First-principles data

We ran hybrid DFT (HSE06) on Ag2ZnSiTe4 in I-4, tetragonal and found that its computed bandgap is 1.56 eV. When hexagonal sodium phosphide is calculated with SCAN, the cell volume per atom is 22.7 Å3/atom. In experiments on it, the volume is 23.32 Å³/atom (165 K, diffraction).